Simulation summary

Compound & Symmetry & System & Theory & Volume [Å³/atom] & observed \\
\hline
C₄Si₃Sn & P4̄3m & ε_[111] = +0.5%, uniaxial & DFT (PBEsol) & 11.6 & - \\
GeH₂Mg₂O₅ & Imm2 & - & DFT (PBEsol) & 12.3 & - \\
cubic antiperovskite Ca₃OSi & - & - & DFT (PBEsol) & 20.3 & Ca3OSi (Pnma): volume 20.98 Å³/atom (diffraction) \\
AlAs₅GaIn₄P & Cm & - & DFT (PBEsol) & 25.8 & - \\
BiLiMnO₄ & Imma & - & PBE+U & 13.7 & - \\
GeSi & Pmma & (100) in-plane biaxial strain of -1% & Tersoff (force field) & 21.0 & - \\
AlB7P8 & Pmm2 & - & r²SCAN+D3(BJ) & 16.9 & - \\
Ag₆TlZn & P4/mmm & - & DFT (PBE) & 18.5 & - \\
O₆Pb₂RuZr & I4mm & - & MACE-MPA-0 (machine-learned potential) & 13.8 & - \\
Ga₂InN₃ & Cm & (100) in-plane biaxial strain of -2% & GFN1-xTB (tight binding) & 13.9 & - \\
In₃N₇Sc₄ & R3̄m & R3̄m ordering, 43% unlike pairs & WC & 11.9 & - \\
Ga₃InSb₄ & P4̄3m & (111) in-plane biaxial strain of -0.75% & MACE-MPA-0 (machine-learned potential) & 31.0 & - \\
hcp Cd & P63/mmc & +2% biaxial strain in the (0001) plane & DFT (PBE) & 23.1 & unstrained Cd (P63/mmc): volume 21.59 Å³/atom (diffraction) \\
Zr2CN & P4/mmm & P4/mmm order with 67% unlike pairs & PET-OMAD-S (machine-learned potential) & 12.2 & - \\
Co3PdSi4 & R3 & at 8 GPa & PET-OMat-S (machine-learned potential) & 11.3 & - \\
Bi₂Ni₂SrTi & R3m & (0001) in-plane biaxial strain of -1.6% & MACE-MPA-0 (machine-learned potential) & 23.0 & - \\
InAl5N6 & P3m1 & -2.4% biaxial strain in the (0001) plane & PET-OMAD-S (machine-learned potential) & 10.9 & - \\
Si & - & - & MACE-MPA-0 (machine-learned potential) & 20.4 & volume 20.02 Å³/atom (300 K, diffraction) \\
As₄Ga₅P & I4̄ & (001) in-plane biaxial strain of +1.5% & PET-OMat-S (machine-learned potential) & 23.6 & - \\
Ti & Fm-3m & - & r2SCAN meta-GGA & 17.4 & Ti (P63/mmc): volume 17.66 Å³/atom (diffraction) \\
CdMg₆Se₈Zn & C2/m & - & MACE-MPA-0 (machine-learned potential) & 21.1 & - \\
Sn3O & P312 & - & MACE-MPA-0 (machine-learned potential) & 24.0 & - \\
CdInNi₂Zr & Cmmm & ε_[001] = +1%, uniaxial & DFT (PBEsol) & 16.6 & - \\
LuO₃Sc & P3m1 & (0001) in-plane biaxial strain of +2.4% & DFT-LDA & 11.5 & - \\